Computed values

DFT-PBEsol predicts that Bi3Pt2 (space group P63/mmc) has a theoretical density of 13.81 g/cm^3, a nearest-neighbor distance averaged over all atoms of 2.831 Å, a unit-cell parameter a of 4.640 Å, a c-axis lattice parameter of 13.12 Å and an average distance from the Bi site to the atoms in its nearest-neighbour shell of 3.156 Å. DFT-PBE gives BiSbSe3 (space group C2) a directionally averaged hole effective mass (harmonic mean) of 0.632 mₑ. PET-MAD-S 1.6 (machine-learned potential) gives Sb4GaVSe10 (space group Cm) a modulus of rigidity (Hill average) of 11.29 GPa, an aggregate Young's modulus Y (VRH) of 27.46 GPa, a VRH Poisson's ratio of 0.217, an isotropic aggregate V_P of 2.493 km s⁻¹, a polycrystalline transverse sound velocity of 1.499 km s⁻¹ and a Debye temperature from elastic wave velocities of 160.9 K. MACE-MPA-0 (machine-learned potential) gives MoWTiTa (space group Pmmn) (+3% uniaxial deformation along [100]) a mean atomic volume of 16.7 Å3/atom. DFT-PBEsol predicts that Li2CaGeO4 (lithium calcium germanate) (space group I-42m) ((001) in-plane biaxial strain of -1%) (remark: without LO-TO splitting) has a maximum zone-center phonon frequency (no LO-TO splitting) of 709 cm⁻¹. LAK gives Au (gold) a VRH Poisson's ratio of 0.442, an isotropic aggregate V_P of 2.620 km s⁻¹, a polycrystalline transverse sound velocity of 0.846 km s⁻¹ and a Debye temperature from elastic wave velocities of 106.9 K. Measurements on Au (Fm-3m) find a Poisson's ratio of 0.42 (hard drawn), a longitudinal speed of sound of 3240 m/s (293 K, hard-drawn), a transverse speed of sound of 1.2 km/s (polycrystal, 295 K) and a Debye temperature of 170 K (fcc, 298 K). PBE+D3(BJ) gives MoTi3S8 (space group P-6m2) a heat of formation of -1.19 eV per atom. PET-OMat-S+D3(BJ) (machine-learned potential) predicts that ZnCd2MgTe4 (space group P3m1) has a mean atomic volume of 32.6 Å3/atom. DFT (LDA) predicts that Si2N2O (space group Cmc21) (-2.4% biaxial strain in the (001) plane) (remark: doubtful) has a directionally averaged hole effective mass (harmonic mean) of 4.306 mₑ. DFT (LDA) predicts that B1 silver chloride (+2% equibiaxial strain in (001), other strain components zero) has a strain energy per atom of 6.326 meV atom⁻¹ and a ⟨σ_∥⟩ (tension positive) of 2.623 GPa. DFT (LDA) predicts that orthorhombic PtSi (space group Pnma) has a density of states within about 0.4 eV of the Fermi energy of 0.254 states/eV per atom. rev-vdW-DF2 predicts that an isolated sheet of GeSb2Se4 (uniaxial ΔL/L_0 = +1% along the in-plane direction orthogonal to a shortest lattice vector) has a strain energy per atom of 0.508 meV atom⁻¹ and a 2D uniaxial stress σ (positive in tension) of 0.836 N/m. DFT-PBEsol gives Ta3CN2 (space group Imm2) (+2% biaxial strain in the (001) plane) a mean atomic volume of 11.8 Å3/atom. DFT-PBE gives Ir4KO8 (space group I4/m) ((001) in-plane biaxial strain of -3%) (remark: doubtful) a strain energy per atom of 15.27 meV atom⁻¹. DFT-PBE predicts that AlYLa2O6 (space group P3m1) has a theoretical density of 5.778 g/cm^3, a nearest-neighbor distance averaged over all atoms of 2.228 Å, a unit-cell parameter a of 3.750 Å, a c-axis lattice parameter of 11.56 Å and an average distance from the Al site to its 4 nearest neighbors of 2.085 Å. DFT (r2SCAN) predicts that La2TiVO6 (space group Fm-3m) has a magnetic moment per atom of 0.29 μ_B/atom. r2SCAN+D3(BJ) predicts that SeS2 (space group C2) (at 4 GPa) (remark: doubtful) has a conduction-band effective mass of 1.00 mₑ. DFT-PBE predicts that TaHfC2 (space group R-3m) has a density of states within about 0.2 eV of the Fermi energy of 0.284 states/eV per atom and an average Fermi velocity of 7.320 10⁵ m/s. DFT-PBEsol predicts that Pb2ScNbO6 (lead scandium niobate) (space group Amm2) has a theoretical density of 7.854 g/cm^3, a nearest-neighbor distance averaged over all atoms of 2.030 Å, a unit-cell parameter a of 8.030 Å, a b-axis lattice constant of 5.792 Å, a c-axis lattice parameter of 5.894 Å and an average distance from the Sc site to its 6 nearest neighbors of 2.092 Å. DFT-PBEsol gives Ni8PtCoFe2 (space group Amm2) (ε = -3.6% along [001], all other strain components zero) a magnetic moment per atom of 1.01 μ_B/atom. AM05 predicts that AuSbAsBr (space group R3m) has a mean atomic volume of 24.8 Å3/atom. GW (G₀W₀@PBEsol) predicts that CuPt-type GaInP2 has a theoretical smallest valence-to-conduction band gap at the same k-point of 1.179 eV. As measured, it has a band gap of 1.85 eV (CuPt-ordered, 298 K, ordered alloy, smallest gap observed). HSE06@PBE predicts that BiGaO4 (space group P3121) ((0001) in-plane biaxial strain of -3%) has a theoretical smallest valence-to-conduction band gap at the same k-point of 2.273 eV. DFT-PBEsol gives NiFe2 (space group Fm-3m) an elastic stiffness c44 of -10.20 GPa. DFT-PBE predicts that PbLa2SnO6 (space group R3) has a mean atomic volume of 17.0 Å3/atom. DFT-PBE gives Sn4Cu9Ag3 (space group Pm) (ε = +4.5% along [001], all other strain components zero) (remark: doubtful) a density of states within about 0.4 eV of the Fermi energy of 0.282 states/eV per atom and a strain energy per atom of 10.12 meV atom⁻¹. DFT (LDA) gives TiTaAl6 (space group Cmmm) a heat of formation of -0.38 eV per atom. B3LYP gives Ti2CaBaO6 (space group Imm2) ((100) in-plane biaxial strain of +2%) a theoretical smallest valence-to-conduction band gap at the same k-point of 4.119 eV. DFT (r2SCAN) gives Cd4S3Te (space group R-3m) a density of states within about 0.2 eV of the Fermi energy of 0.129 states/eV per atom. DFT (LDA) predicts that MnI2 (manganese(II) iodide) (space group P4/mmm) (remark: not the ground state; doubtful) has a density of states within about 0.2 eV of the Fermi energy of 0.489 states/eV per atom and a spin polarization near the Fermi level of -61.23 %. DFT-PBE predicts that YGa3O6 (space group R3) (-3% biaxial strain in the (0001) plane, other dimensions held) has a ⟨σ_∥⟩ (tension positive) of -15.30 GPa. DFT-PBE predicts that TlZn9Cr3 (space group Fmm2) has a theoretical E_CBM − E_VBM over the mesh k-points only (may exceed the true E_g, taken as 0 if below 0.1 eV) of 0.00 eV.